Simulation summary

When Sc4As3S (space group Cmmm) is calculated with DFT (r2SCAN), the shear modulus is 66 GPa and the Young's modulus is 160 GPa.

We ran DFT (r2SCAN) on tetragonal Sr2Ta8O11 (space group I4/mmm, No. 139) and found that its magnetic moment is 0.00 μB/atom.

When the (10-2) facet of monoclinic TaSe3 (space group P2_1/m, No. 11) is calculated with r2SCAN+rVV10, the work function is 5.33 eV.

When orthorhombic Ba2PtCu (space group Amm2, No. 38) is calculated with RPA on RPBE's orbitals, for r2SCAN+rVV10's lowest face, the surface energy by the RPA is 0.36 J/m².

We ran DFT (r2SCAN) on orthorhombic InAsTe (space group Pnma, No. 62) (elements: As and In) and found that its energy of the cheapest swap of As and In is 1.37 eV.

We ran r2SCAN+rVV10 on a neutral Sb vacancy in Sb2TeSe2 (space group R3m) (Sb-rich) and found that its formation energy is 1.25 eV.

We ran r2SCAN+rVV10 on the (221) surface of antiperovskite Yb3SnO (space group Pm-3m) and found that its surface energy is 1.40 J/m2.

We ran r2SCAN+rVV10 on monoclinic Sc6Se2S3 (space group C2/m, No. 12) and found that its elongation of the equilibrium shape is 1.01, its flatness of the equilibrium shape is 1, its mean surface energy of the equilibrium shape is 0.792 J/m² and its formation energy of a 5 nm particle is -1.687 eV per atom.

When the (100) surface of Hf4Fe4Ge7 (space group I4/mmm) is calculated with DFT (r2SCAN), the adsorption energy of whole H2O in r2SCAN is -1.19 eV.

We ran r2SCAN+rVV10, against HSE06's band edges on a Ga_i center in α-As2Te3 and found that its defect's deepest level, from the nearer band edge is 0.29 eV.

We ran DFT (r2SCAN) on a Ni_i center in tetragonal CoSi4 (space group I4/mmm, No. 139) and found that its binding energy of one added Ni atom is 0.96 eV, its volume that one added Ni atom takes up is 4.7 Å³ and its change of the cell's net moment with one Ni atom added is 0.00 μB.

When beta-Cs3Sb2Cl9 is calculated with r2SCAN+rVV10, the static dielectric constant is 12.1.

We ran DFT (r2SCAN) on orthorhombic EuRhIn (space group Pnma, No. 62) and found that its magnetic moment is 2.32 μB/atom. As measured, EuRhIn (Pnma) has a net moment of 2.23 μB/atom (give or take 0.1, in a field of 5.5 T, at 4 K, from the magnetisation).

We ran QSGW on GeS (space group Cmcm) and found that its least direct gap by QSGW is 1.29 eV. Measurements on GeS (Pnma) find a smallest direct gap of 1.59 eV (single crystal, 295 K, photoreflectance).

We ran r2SCAN+rVV10 on hexagonal ThIr3Si2 (space group P6/mmm, No. 191) and found that its shear modulus is 127 GPa and its Young's modulus is 324 GPa.

When a Bi_S center in rhombohedral HgCd4S5 (space group R3m, No. 160) is calculated with the study of a defect (r2SCAN, against HSE06's band edges), the defect's formation energy in mid-gap, under the growth that favours it is 2.07 eV.

We ran G₀W₀@r2SCAN (with r2SCAN's spin-orbit coupling added) on orthorhombic RaLaAuS3 (space group Cmcm, No. 63) and found that its theoretical least direct gap by G0W0 with spin-orbit coupling is 2.71 eV and its theoretical excess of the least direct gap over the band gap by G0W0 with spin-orbit coupling is 0.00 eV.

When the (110) surface of PbPtSe (space group P213) is calculated with DFT (r2SCAN), the work function is 4.17 eV.

When the (031) facet of orthorhombic ZrNiIr (space group Imma, No. 74) (NM calculation) is calculated with DFT (r2SCAN), the surface energy is 2.29 J/m2.

When monoclinic ScMoO2 (space group C2/c, No. 15) is calculated with r2SCAN+U, the volume is 14.0 Å³/atom.

When the (10-10) facet of hexagonal Hf2TiN (space group P6_3/mmc, No. 194) is calculated with DFT (r2SCAN) (remark: on (10−10), with the saddle 0.91 eV below the gas), the barrier to splitting gaseous H2O in r2SCAN is 0.00 eV.

When tetragonal Dy4InSe3 (space group I4/mmm, No. 139) is calculated with r2SCAN+rVV10, the bulk modulus is 77 GPa.

We ran hybrid DFT (HSE06) on trigonal Zr2(CN2)N2 (space group P-3m1, No. 164) and found that its theoretical band gap is 3.04 eV.

When orthorhombic Ho2ZnS4 (space group Pnma, No. 62) is calculated with hybrid DFT (HSE06) (remark: 4f levels left out), the theoretical least direct gap is 3.33 eV and the theoretical band gap with spin-orbit coupling is 3.29 eV.